With r2SCAN+D3(BJ)-ATM, we obtain for MgZn2Si3N6 in P31m a shear modulus (VRH average) of 100.4 GPa, a Young's modulus (Voigt–Reuss–Hill average) of 254.6 GPa, an ω_max(Γ) of the simulation cell of 1045 cm^-1 and a mixing energy relative to ZnSiN2 and MgSiN2 in the P3m1 structure of -7.134 meV atom⁻¹.

Calculations on a neutral tellurium antisite on the platinum site (Te_{Pt}) in PtPdTe4 in P21/c (24-atom simulation cell, with respect to the elemental phases) with LDA (remark: doubtful: it includes the strain energy of another functional's geometry) yield an energy of formation of 2.16 eV.

With r2SCAN, we obtain for the ordered Ga0.5Al0.5Sb (11-20) surface in P3m1 (8.7 Å thick) an EA of 3.95 eV.

With LDA, we obtain for the (100) surface of Si2CN4 in Aea2 (5.5 Å film) a valence band maximum below the vacuum level of 6.67 eV.

Calculations on a neutral sulfur monovacancy (V_{S}) (site 3 of 4) in ordered Cd0.75Hg0.25S in P3m1 (32 atoms/cell) with PBEsol yield a calculated maximum bandgap in the neighbourhood of the Fermi energy of 0.958 eV and a calculated HOMO-LUMO energy gap ΔEHL of 0.958 eV.

With RPBE, we obtain for ordered NaTa0.5Nb0.5O3 in R3 (remark: doubtful: it includes the strain energy of another functional's geometry) a heat of formation of -2.42 eV/atom.

Calculations on a two-dimensional (2D) nanosheet of Sn3PtSe8 in C2/m (1-layer slab) with LAK yield an EA of 4.77 eV.

With PBE, we obtain for a neutral carbon monovacancy (V_{C}) (next to 6 Ta) in TiTaAlC in P-3m1 (32 atoms/cell) a DOS within ~0.4 eV of EF of 0.411 states/eV per atom.

Calculations on a (110)-cut slab of lithium iodide (t ≈ 11 Å, outermost I atoms replaced with Br) with PBEsol yield an EA of 2.04 eV.

Calculations on Cu substituting for Fe in LiFeP in P4/nmm (1 in 8) with r2SCAN+rVV10 (remark: doubtful: it includes the strain energy of another functional's geometry) yield a substitution energy of 0.20 eV.

Calculations on the HfTaN2 (11-20) surface in P-6m2 (9.0 Å thick) with PBE (remark: doubtful: it includes the strain energy of another functional's geometry) yield a surface energy of 2.40 J/m^2.

With PBE, we obtain for Pb substituting for In in InBP2 in R3m (1 in 7) a unit-cell edge length a of 3.667 Å, a length of lattice vector c of 19.18 Å, a mean distance between the dopant and its 4 nearest neighbours of 2.594 Å and a ΔV/V (per-atom volumes) of 0.637 %.

With LDA, we obtain for GeSi9C4 in Cm a DOS within ~0.4 eV of EF of 0.107 states/eV per atom.

With rSCAN, we obtain for a sheet of CuTeBr in Fddd (1 layer) an EA of 4.38 eV.

Calculations on 2H-Si0.5Ge0.5 with r2SCAN yield an average volume per atom of 21.3 Å3/atom.

Calculations on a neutral niobium monovacancy (V_{Nb}) in L21 NbRu2Al (32 atoms/cell) with PBEsol yield a DOS within ~0.4 eV of EF of 0.455 states/eV per atom.

With PBE, we obtain for InGaS3 in R3c (remark: doubtful: the gap is so narrow that the bands may be crossed or inverted) a calculated energy band gap of 0.14 eV. Experiment gives InGaS3 (P61) a band gap of 2.73 eV (imaging spectroscopic ellipsometry).

With PBEsol, we obtain for YAl3N4 in C2/m a calculated energy band gap of 1.74 eV.

Calculations on ordered Zn0.5Cd0.5Rh2O4 in F-43m with PBEsol (remark: doubtful) yield an average high-frequency dielectric constant of 9.578 and a zero-frequency electronic refractive index (directional average) of 3.095.

Calculations on SnPtS2Se2 in P2/m with r2SCAN+D3(BJ) yield a unit-cell edge length a of 5.748 Å, a cell parameter along the b axis of 3.700 Å, a length of lattice vector c of 6.362 Å, a density ρ of 6.578 g cm⁻³, a mean nearest-neighbour distance of 2.468 Å and a β angle of the conventional unit cell of 91.07 °.

Calculations on niobium replacing zirconium (Nb_{Zr}) in ZrTi2N3 in P-3m1 (1 in every 4 substituted) with PBEsol yield a unit-cell edge length a of 3.048 Å, a length of lattice vector c of 7.485 Å, a mean distance between the dopant and its 6 nearest neighbours of 2.217 Å and a ΔV/V (per-atom volumes) of -1.079 %.

With LDA, we obtain for a neutral silicon monovacancy (V_{Si}) (next to 5 Si, 1 Ta and 4 W) in TaW3Si8 in Pmmm (24-atom simulation cell, with respect to the elemental phases) (remark: doubtful: it includes the strain energy of another functional's geometry) an energy of formation of 3.25 eV.

Calculations on the (11-20) surface of MgCd2ZnO4 in P3m1 (5.1 Å film) with PBEsol yield a valence band maximum below the vacuum level of 5.63 eV.

With PBE, we obtain for fluorine replacing nitrogen (F_{N}) (next to 2 Hf and 4 Ti) in ordered Hf1.5Ti0.5CN in P4mm (1 in every 8 substituted) a DOS within ~0.4 eV of EF of 0.259 states/eV per atom.